Calculated properties

Within rVV10, Mo2S3Se3Ti (Cm, No. 8) (remark: doubtful: the gap is so narrow that the bands may be crossed or inverted) is found to have a calculated VBM–CBM gap of 0.13 eV.

Within HSE12s, the (11-20) AlAuTi surface (P6_3/mmc, No. 194) (4.4 Å thick layer) is found to have a calculated VBM–CBM gap of 0.00 eV.

Au3GeY2 (Pmm2, No. 25) was studied in r2SCAN meta-GGA, where its calculated VBM–CBM gap equals 0.00 eV.

the (001) Se3Sn3Te surface (P2_1/m, No. 11) (11.6 Å thick layer) was studied in HSE06 hybrid DFT, where its calculated VBM–CBM gap equals 0.00 eV.

Within HSEsol, a (11-20)-oriented film of GeMoRu (about 8 Å thick, orientation given in the ordered crystal's axes, with palladium in place of the outermost ruthenium) is found to have a calculated VBM–CBM gap of 0.00 eV.

Within HSE03, AsGaIn2P2 (Cm, No. 8) is found to have a calculated VBM–CBM gap of 1.04 eV.

Within optPBE-vdW, TiTaCo6 (Pmm2) is found to have a calculated VBM–CBM gap of 0.00 eV.

Within GGA-PBEsol, the (10-10) surface of CuSe2 (P63/mmc) (9.8 Å film) is found to have a calculated VBM–CBM gap of 0.00 eV. Experiment gives bulk CuSe2 (phase not stated) a band gap of 0 eV (a metal, no gap).

A 2D slab of F2O6P2Te (P-3, No. 147) (1 ML) was studied in N12-SX, where its calculated VBM–CBM gap equals 5.55 eV.

Within DFT-LDA, Ir4S3Sb4Se (R3, No. 146) is found to have a calculated VBM–CBM gap of 1.38 eV.

the (010) Ir2S3 surface (Pbcn, No. 60) (12.0 Å thick layer) was studied in N12-SX, where its calculated VBM–CBM gap equals 0.76 eV.

Within HLE17, a sheet of GeTe (P212121) (1 layer) is found to have a calculated VBM–CBM gap of 1.31 eV. Experiment gives bulk GeTe (R3m) an optical gap of 0.5 eV.

Within HSE06 hybrid DFT, the (10-10) Ca2MgS3 surface (P-3m1, No. 164) (10.1 Å thick layer) is found to have a calculated VBM–CBM gap of 2.75 eV.

Within HSE06+D3, S7Se3Sn3Zr2 (Cm, No. 8) is found to have a calculated VBM–CBM gap of 1.59 eV.

Within GGA-PBEsol, a (001)-oriented film of NiSi (t ≈ 11 Å, outermost Ni atoms replaced with Ir) is found to have a calculated VBM–CBM gap of 0.00 eV.

A sheet of MoSSe (Pnnm) (1 layer) was studied in HSE06+D3, where its calculated VBM–CBM gap equals 2.17 eV. As measured, MoSSe (P3m1) has a band gap of 1.96 eV (film, 1 layer, 13 K, scanning tunnelling spectroscopy).